| formula | space group | case | functional | remark | result | measured |
|---|---|---|---|---|---|---|
| Ba5Se4Te | Immm | - | PET-OMat-S (machine-learned potential) | - | mean atomic volume 38.8 A^3/atom | - |
| zinc-blende ZnS | F-43m | +2% uniaxial strain along [001], other dimensions held | r2SCAN | - | minimum optical phonon frequency ω_min at the Γ point (imaginary modes negative) 262.8 1/cm; direction-averaged optical dielectric constant 5.433; long-wavelength refractive index n∞ averaged over polarisation directions 2.331; optical anisotropy Δn (ne − no) 0.016 | unstrained ZnS (F-43m): refractive index 2.364 (at 600 nm, minimum deviation in a prism); unstrained ZnS (cubic, F-43m): electronic permittivity 5.13; unstrained ZnS (wurtzite, P63mc): size of the birefringence 0.004 (single crystal, at 1400 nm) |
| tetragonal Cu8Mn | I4/mmm | - | PBEsol | not the ground state | ΔEf 0.06 eV/atom | - |
| antiperovskite Ca3SnO | Pm-3m | +2.25% biaxial strain in the (110) plane | PET-OMat-S+D3(BJ) (machine-learned potential) | - | strain-induced change in total energy 9.449 meV atom⁻¹; average in-plane stress (tensile positive) 2.947 GPa | - |
| ZrWS3Te | P3m1 | - | rVV10 | - | minimum optical phonon frequency ω_min at the Γ point (imaginary modes negative) 20.41 1/cm | - |
| rhombohedral NiPdF6 | R-3 | [0001], [11-20] shear strain component = +0.75% | r2SCAN | - | minimum optical phonon frequency ω_min at the Γ point (imaginary modes negative) 161.3 1/cm | - |
| rhombohedral HfLi2Cl6 | R-3 | - | HSE06+D3 | - | calculated E_gap 5.56 eV | - |
| orthorhombic Zr2TiN | Immm | - | PET-MAD-S 1.6 (machine-learned potential) | - | Voigt–Reuss–Hill shear modulus 76.54 GPa; VRH Young's modulus 189.8 GPa; Hill-averaged Poisson ratio 0.240; polycrystalline longitudinal elastic wave velocity vl 6.135 km s⁻¹; aggregate shear-wave velocity VS 3.589 km s⁻¹; Debye characteristic temperature from elastic data 460.2 K | - |
| orthorhombic TlHBr | Immm | - | r2SCAN | - | reciprocal of the direction-averaged inverse hole effective mass 0.657 m_e | - |
| AlIn2GaO4F4 | Cm | - | SevenNet-0 (machine-learned potential) | - | Debye characteristic temperature from elastic data 380.8 K | - |
| Li2AlIrO4 | P2/m | - | N12 | doubtful | reciprocal of the direction-averaged inverse hole effective mass 3.007 m_e | - |
| In4PAsSb2 | P-42m | - | r2SCAN | - | ΔEf -0.27 eV/atom | - |
| cubic BeO | F-43m | - | r2SCAN | - | orientation-averaged phonon thermal conductivity at 300 K 415.8 W m-1 K-1; isotopically pure lattice thermal conductivity κ_pure at 300 K, averaged over x, y and z 427.4 W m-1 K-1 | BeO (P63mc): thermal conductivity 240 W/(m K) (substrate ceramic) |
| rhombohedral Zn3BeS4 | R3m | uniaxial [1-100] strain of +1.6% | r2SCAN | without LO-TO splitting | maximum zone-center phonon frequency (no LO-TO splitting) 594 1/cm | - |
| orthorhombic ZrSi3C4 | Amm2 | - | PBEsol | - | minimum optical phonon frequency ω_min at the Γ point (imaginary modes negative) 146.7 1/cm; direction-averaged optical dielectric constant 10.87; long-wavelength refractive index n∞ averaged over polarisation directions 3.297 | - |
| ScZrRuAu | P4mm | - | LDA | doubtful | Fermi-surface average of vF 3.801 10⁵ m/s | - |
| orthorhombic BiGa2SbSe8 | Cmmm | - | r2SCAN | - | D(E) averaged from about 0.4 eV below to about 0.4 eV above EF 0.667 states/eV per atom | - |
| tetragonal Sn4PtIr | P4/mmm | - | SG4 | - | mean atomic volume 21.6 A^3/atom | - |
| trigonal CoSrO6Br | P312 | in the SrCoO6I lattice | r2SCAN | - | minimum optical phonon frequency ω_min at the Γ point (imaginary modes negative) 115.3 1/cm | - |
| rhombohedral YCsSe2 | R-3m | - | HSE03 | - | calculated lowest direct bandgap 3.233 eV | - |
| Ba2YTaO6 | C2/m | - | SCAN | doubtful: it includes the strain energy of another functional's geometry | ΔEf -3.54 eV/atom | - |
| monoclinic NbTaSn2O7 | Cm | uniaxial [001] strain of +1% | PBEsol | without LO-TO splitting | maximum zone-center phonon frequency (no LO-TO splitting) 813 1/cm | - |
| ZnLaPtAu | R3m | - | BEEF-vdW | - | ΔEf -0.79 eV/atom | - |
| tetragonal CGe13 | I-4m2 | - | r2SCAN | - | ΔEf 0.20 eV/atom | - |